DFT results

1. Ba2SrLu4O9 (R3): r2SCAN calculated band gap 4.00 eV
2. tetragonal Al3 Fe4 Ta1 (P4/mmm): PBEsol calculated band gap 0.00 eV
3. SrAu2SnS4 (I222), (010) surface, 7.6 Å film: HSE06 calculated band gap 2.47 eV
4. tetragonal As1 Cu1 F1 Sr1 (P4/nmm): HSE06 calculated band gap 0.00 eV
5. PtPd3Ni4 (I4/mmm), (100) surface, 9.4 Å film: WC calculated band gap 0.00 eV
6. trigonal In1 Sb1 Se3 (P3m1): vdW-DF-cx calculated band gap 0.48 eV; vs measured: In1 Sb1 Se3 (Pnma): band gap 0.92 eV (optical measurement)
7. monoclinic S1 Se1 Te2 Zn4 (Cm): HSE06 calculated band gap 1.96 eV
8. tetragonal As2 Ta1(100) (I4/mmm), 10.2 Å film: HSE06 calculated band gap 0.00 eV
9. monoclinic Hf1 S1 Se3 Ti1 (Pm), two-dimensional (2D) nanosheet, 2 layers: HISS+SOC calculated band gap 0.76 eV
10. tetragonal Bi2 Br1 Cl1 O8 Sb4 (I4/mmm): TPSS calculated band gap 0.74 eV
11. rhombohedral Ga2 Mg1 Te4 (R3̄m), two-dimensional (2D) nanosheet, 2 layers: HISS calculated band gap 1.09 eV
12. η-AuSn₄(010) (Ccce), 5.9 Å film: PBEsol calculated band gap 0.00 eV